DFT results

At the GGA-PBEsol level, Cu₄Pt₃Ta₃ [No. 156] shows a D(E) averaged from about 0.2 eV below to about 0.2 eV above EF of 0.566 states/eV per atom.
At the optB88-vdW level, VCu₃SSe₃ [No. 160] shows a mean atomic volume of 21.6 A^3/atom.
According to HSEsol, LiTePSe [No. 160] has a calculated min. direct gap of 0.362 eV.
According to GGA-PBEsol, Cu4Co8Sn3Si [R-3m] (at 4 GPa) (remark: doubtful: the average over energy may be far from the value at the Fermi level itself, and can even change the other way) has a D(E) averaged from about 0.4 eV below to about 0.4 eV above EF of 1.048 states/eV per atom.
According to r2SCAN+rVV10, rhombohedral BiFeO3 [R3c] has a calculated min. direct gap of 1.949 eV.
According to HSE, lanthanum stannate [No. 227] (sheared by +1.5% between the [001] and [110] axes) has an average nearest-neighbour interatomic distance of 2.138 Å, a min. La–1NN distance of 2.310 Å and a longest center-to-vertex distance in the La coordination polyhedron of 2.643 Å.
According to B3PW91, chalcopyrite cadmium tin phosphide ((100) in-plane biaxial strain of +2%, no out-of-plane cell relaxation) has a calculated min. direct gap of 1.276 eV. As measured, unstrained CdSnP2 (chalcopyrite, I-42d) has a band gap of 1.16 eV.
At the r²SCAN level, cotunnite-type cadmium fluoride shows a mean atomic volume of 12.1 A^3/atom. In the lab, CdF2 (Fm-3m) shows a volume of 13.03 Å³/atom (diffraction).
At the SevenNet-l3i5 (machine-learned potential) level, Cu2MnGeS2Te2 [C2] shows a bulk modulus B0 of 64 GPa.
At the BLYP level, Cd₃BeS₂Se₂ [No. 160] shows a calculated min. direct gap of 0.862 eV.
At the GGA-PBEsol level, TlMoO₄ [No. 65] shows a mean atomic volume of 12.9 A^3/atom.
At the HSE level, InPd₂Y₂ [No. 127] shows a D(E) averaged from about 0.2 eV below to about 0.2 eV above EF of 0.384 states/eV per atom.
At the rev-vdW-DF2 level, Ga₂B₂N₃Sb [No. 156] shows a mean atomic volume of 13.6 A^3/atom.
At the r²SCAN level, tungsten carbide [No. 129] ((100) in-plane biaxial strain of +1.5%) shows a c lattice constant of 4.626 Å, a density ρ of 15.22 g/cm³, an average nearest-neighbour interatomic distance of 2.174 Å, a min. W–1NN distance of 2.174 Å, a longest center-to-vertex distance in the W coordination polyhedron of 2.343 Å and a strain along the (100) plane normal of -1.060 %. In the lab, unstrained WC (α, hexagonal, P-6m2) shows a density of 15.7 g/cm³ (293 K).
According to GGA-PBEsol, HfTaSi2C4 [P3m1] has a calculated electronic band gap of 0.00 eV.
At the r2SCAN+D3(BJ) level, MoSeTe [No. 1] shows a D(E) averaged from about 0.4 eV below to about 0.4 eV above EF of 0.273 states/eV per atom.